## rock-salt CsF (Fm-3m), +0.8% uniaxial strain along [001]
r2SCAN results
remark: doubtful
orientationally averaged effective hole mass (harmonic average): 1.959 m_e

## Rb2NaP (P63/mmc)
r2SCAN results
remark: doubtful
orientationally averaged effective hole mass (harmonic average): 1.163 m_e

## Mg2Zn4Se5Te (P3)
SOGGA results
orientationally averaged effective hole mass (harmonic average): 0.309 m_e

## Mg3Zn4Se7 (R3m)
PBEsol results
orientationally averaged effective hole mass (harmonic average): 0.357 m_e
polycrystalline shear modulus in the Voigt-Reuss-Hill approximation: 20.67 GPa
polycrystalline Young's modulus (Hill): 55.26 GPa
C11: 90.45 GPa
C12: 41.01 GPa

## KCuGaBO4 (I-4)
PBEsol results
remark: doubtful
orientationally averaged effective hole mass (harmonic average): 6.819 m_e

## Cu2GaBS4 (I-4)
MGGAC results
orientationally averaged effective hole mass (harmonic average): 1.142 m_e

## Na2Li2SrP2 (R-3m)
HSE06 results
remark: doubtful
orientationally averaged effective hole mass (harmonic average): 0.445 m_e

## MgHgSn2AsP3 (P1)
r2SCAN results
orientationally averaged effective hole mass (harmonic average): 0.189 m_e
highest Gamma-point phonon wavenumber of the calculated cell: 359.5 1/cm
formation energy referenced to the I-4 phases of MgHgSn2As4 and MgHgSn2P4: 1.911 meV atom⁻¹

## CaThI2Br4 (C2)
r²SCAN+D4 results
remark: doubtful
orientationally averaged effective hole mass (harmonic average): 2.539 m_e

## HfZr2S4Se2 (P-3m1)
optB88-vdW results
orientationally averaged effective hole mass (harmonic average): 0.311 m_e
polycrystalline shear modulus in the Voigt-Reuss-Hill approximation: 26.04 GPa
polycrystalline Young's modulus (Hill): 63.95 GPa
C11: 134.3 GPa
C12: 27.75 GPa

## Pb2SnSSe2 (I4mm)
TASK results
orientationally averaged effective hole mass (harmonic average): 0.189 m_e

## Cd3Mg3S4Se2 (P3m1)
r2SCAN results
orientationally averaged effective hole mass (harmonic average): 0.632 m_e

## B5N4P (I-4)
GFN1-xTB (tight binding) results
orientationally averaged effective hole mass (harmonic average): 0.814 m_e
polycrystalline shear modulus in the Voigt-Reuss-Hill approximation: 267.5 GPa
polycrystalline Young's modulus (Hill): 622.9 GPa
C11: 630.4 GPa
C12: 124.3 GPa

## KLiZnTe2 (P3m1)
PBEsol results
orientationally averaged effective hole mass (harmonic average): 0.378 m_e
polycrystalline shear modulus in the Voigt-Reuss-Hill approximation: 14.83 GPa
polycrystalline Young's modulus (Hill): 37.37 GPa
C11: 50.74 GPa
C12: 18.54 GPa

## Ba2YO3F (P4/nmm)
PBEsol results
orientationally averaged effective hole mass (harmonic average): 1.170 m_e

## CsHI2 (I4/mcm)
LDA results
orientationally averaged effective hole mass (harmonic average): 0.878 m_e

## Mg6TeS5 (Pm)
r2SCAN results
orientationally averaged effective hole mass (harmonic average): 0.607 m_e
highest Gamma-point phonon wavenumber of the calculated cell: 377.8 1/cm
formation energy referenced to the R3m phases of MgS and MgTe: 36.09 meV atom⁻¹

## CuAgCdGeS2Te2 (C2)
mBJ results
remark: doubtful
orientationally averaged effective hole mass (harmonic average): 0.618 m_e

## Cs3RbSr2Ca2As4 (Fmm2)
PBEsol results
orientationally averaged effective hole mass (harmonic average): 0.835 m_e
polycrystalline shear modulus in the Voigt-Reuss-Hill approximation: 9.47 GPa
polycrystalline Young's modulus (Hill): 24.62 GPa
highest Gamma-point phonon wavenumber of the calculated cell: 201.3 1/cm
formation energy referenced to the P-4m2 phases of Rb2SrCaAs2 and Cs2SrCaAs2: 1.118 meV atom⁻¹
Poisson's ratio ν_H in the Hill approximation: 0.300

## Ba2AlNbO6 (Fm-3m)
HSE06 results
remark: doubtful
orientationally averaged effective hole mass (harmonic average): 1.201 m_e

## CsKLi2Te2 (P-3m1)
PBEsol results
orientationally averaged effective hole mass (harmonic average): 0.647 m_e
polycrystalline shear modulus in the Voigt-Reuss-Hill approximation: 11.44 GPa
polycrystalline Young's modulus (Hill): 28.47 GPa
C11: 35.62 GPa
C12: 6.29 GPa

## MgZn3SeTe3 (R3m)
HLE17 results
orientationally averaged effective hole mass (harmonic average): 0.349 m_e

## MgHgTe2 (Pmn21)
AM05 results
orientationally averaged effective hole mass (harmonic average): 0.105 m_e
polycrystalline shear modulus in the Voigt-Reuss-Hill approximation: 10.64 GPa
polycrystalline Young's modulus (Hill): 28.65 GPa
Poisson's ratio ν_H in the Hill approximation: 0.346
aggregate compressional wave velocity V_P: 2.703 km s⁻¹

## RbKS (F-43m)
r2SCAN results
remark: doubtful
orientationally averaged effective hole mass (harmonic average): 3.022 m_e

## B4AsP3 (Cm)
PBEsol results
orientationally averaged effective hole mass (harmonic average): 0.348 m_e
polycrystalline shear modulus in the Voigt-Reuss-Hill approximation: 153.8 GPa
polycrystalline Young's modulus (Hill): 350.7 GPa
highest Gamma-point phonon wavenumber of the calculated cell: 784.4 1/cm
formation energy referenced to the P63mc phases of BP and BAs: 13.19 meV atom⁻¹
Poisson's ratio ν_H in the Hill approximation: 0.140

## Fr2Na3ICl4 (Cm)
PBEsol results
remark: doubtful
orientationally averaged effective hole mass (harmonic average): 1.478 m_e

## BaSb2B2O7 (R32)
mTASK results
orientationally averaged effective hole mass (harmonic average): 1.036 m_e

## half-Heusler TiCoSb (F-43m), -0.75% biaxial strain in the (001) plane
AM05 results
remark: doubtful
orientationally averaged effective hole mass (harmonic average): 0.766 m_e
measured: unstrained TiCoSb (half-Heusler C1b, F-43m): hole mass = 0.59 m_e (single crystal, light holes, ARPES)

## Al4CS2O2 (Cmc21)
r²SCAN+rVV10 results
orientationally averaged effective hole mass (harmonic average): 0.681 m_e

## Zn2Sn2S3Se (R3m)
r2SCAN results
remark: doubtful: it relaxed to a cell whose proportions differ from the given one's by over 8%
orientationally averaged effective hole mass (harmonic average): 0.996 m_e
polycrystalline shear modulus in the Voigt-Reuss-Hill approximation: 10.41 GPa
polycrystalline Young's modulus (Hill): 26.74 GPa
C11: 88.37 GPa
C12: 42.46 GPa

## Na2LaBiSe4 (P2/m)
SOGGA11 results
orientationally averaged effective hole mass (harmonic average): 0.558 m_e

## Sn3PbS2Se2 (C2/m)
AK13 results
remark: doubtful
orientationally averaged effective hole mass (harmonic average): 0.105 m_e